Calculated properties

## HfSSe (space group P3m1), two-dimensional structure, 3-layer stack
HSE06 results
calculated minimum direct band gap: 2.349 eV

## Zn3S2Se (space group Imm2), (100) surface, 5.8 Å thin film
PBE0@PBE results
calculated minimum direct band gap: 4.188 eV

## cubic K3Sb, (110) surface, 8.9 Å thin film
HSE06@PBE results
calculated minimum direct band gap: 0.734 eV
measured: K3Sb (cubic, Fm-3m): band gap = 1.4 eV (p-type)

## Al2AsP (space group P3m1), (11-20) surface, 7.8 Å film
LDA results
calculated minimum direct band gap: 1.688 eV

## KMgSb (space group P4/nmm), (100) surface, 4.8 Å film
vdW-DF-cx results
calculated minimum direct band gap: 1.445 eV

## vacancy-ordered double perovskite Cs2TeCl6 (space group Fm-3m)
HSE06 results
calculated minimum direct band gap: 3.744 eV

## AsP (space group C2), two-dimensional structure, 3-layer stack
HSEsol results
calculated minimum direct band gap: 0.546 eV
measured: bulk AsP (alloy, Cmce): band gap = 0.23 eV (FTIR absorption)

## Zn2STe (space group R3m), (11-20) surface, 4.0 Å film
HSE06@PBE results
calculated minimum direct band gap: 3.603 eV